First-principles data

Ba6Mo2N6O in R-3, no. 148; PBEsol+DMFT; maximum dynamically screened moment of a d shell in the paramagnetic state 0.031 μ_B; max. instantaneous d moment 1.630 μ_B
GeSbTe3 in R3m, +4.5% biaxial strain in the (0001) plane; rev-vdW-DF2; near-Fermi-level density of states (DOS, window half-width ≈ 0.2 eV) 0.710 states/eV per atom; average of the two in-plane principal stresses (tension taken as positive) 1.013 GPa
Hf5CN4 in R-3m, no. 166; r2SCAN meta-GGA; formation energy -1.85 eV/atom
C13H11Br2N2Sb in Cm, no. 8, ε_biax = -1% in the (001) plane; r2SCAN meta-GGA (remark: doubtful: the cell may not be fully relaxed); lattice strain Δd/d_0 of the (001) planes 1.190 %
Ga2Zr6SO in Fm-3m, no. 225; r2SCAN meta-GGA; formation energy -0.94 eV/atom
CuHg2GaS4 (copper mercury gallium sulfide) in Ama2, no. 40; r2SCAN meta-GGA; total-energy difference E − E(ordered I-4) 15.36 meV atom⁻¹
Ca4GeTeSe4 in I4/m, no. 87; HSE06 hybrid DFT; calculated smallest direct gap 1.877 eV
fcc Co; r2SCAN-L; V/N 10.7 Å^3/atom [measured: volume 11.17 Å³/atom (diffraction)]
intermetallic Ta5WRu6 in Immm, no. 71; DFT (PBEsol); near-Fermi-level density of states (DOS, window half-width ≈ 0.4 eV) 0.540 states/eV per atom; arithmetic mean of the Voigt and Reuss shear moduli 113.0 GPa; Young's modulus (Voigt–Reuss–Hill average) 298.7 GPa; Poisson's ratio ν_H in the Hill approximation 0.322; speed of sound (longitudinal, polycrystalline) 5.310 km s⁻¹; shear sound speed (polycrystalline) 2.719 km s⁻¹
GaAl4N5 (gallium aluminum nitride) in Imm2, no. 44; HSE06 hybrid DFT; calculated E_g 4.39 eV
Zr4CN in Cmmm, no. 65; MN12-SX; calculated E_g 0.00 eV
Ge4SeTe3 in Pm, no. 6, 6 GPa; PET-MAD-S 1.6 (machine-learned potential); V/N 23.6 Å^3/atom
intermetallic Pd9AgBi2 in P4/mmm, no. 123, 2 GPa; vdW-DF-C09; near-Fermi-level density of states (DOS, window half-width ≈ 0.4 eV) 0.646 states/eV per atom
RaCrS2 (radium chromium sulfide) in P4/nmm, no. 129, ε_biax = +1.5% in the (001) plane; DFT-LDA; net spin moment 0.97 μB per atom
Cu2Sc3AlO8 in R-3m; r2SCAN meta-GGA; net spin moment 0.14 μB per atom
AgSb2F12 in P-1; r2SCAN+D3(BJ); near-Fermi-level density of states (DOS, window half-width ≈ 0.4 eV) 0.210 states/eV per atom; arithmetic mean of the Voigt and Reuss shear moduli 9.10 GPa; Young's modulus (Voigt–Reuss–Hill average) 23.70 GPa; Poisson's ratio ν_H in the Hill approximation 0.302
Mg2CuAlS4 (magnesium copper aluminum sulfide) in I-42m, no. 121, fixed Mg2CuAlSe4 cell; r2SCAN meta-GGA; avg. NN distance r_NN 2.419 Å; average S-site bond length (4 nearest neighbors) 2.496 Å
intermetallic Hf3ZrRu4 in C2/m, no. 12; HISS; calculated E_g 0.00 eV
MnFe3Ga4 in P4/mmm; DFT-LDA; net spin moment 0.42 μB per atom
intermetallic Mg4AuCu2Ga in R-3m, no. 166; DFT (PBEsol) (remark: without LO-TO splitting); ω_max(Γ) 267 cm^-1
Ag3CuBr8 (silver copper bromide) in R-3m, no. 166; PET-MAD-S 1.6 (machine-learned potential); lowest optical-branch frequency at the BZ center (negative for an imaginary mode) -25.86 cm^-1
Fe6InSi (iron indium silicide) in R-3m, no. 166; WC; net spin moment 1.40 μB per atom
B3 BeTe, -1.2% [110] uniaxial strain; DFT (PBEsol); conduction-band effective mass 0.33 m_e
In2Ga2AlSb5 in I-4m2; DFT (PBEsol) (remark: doubtful: it relaxed to a cell whose proportions differ from the given one's by over 8%); V/N 31.0 Å^3/atom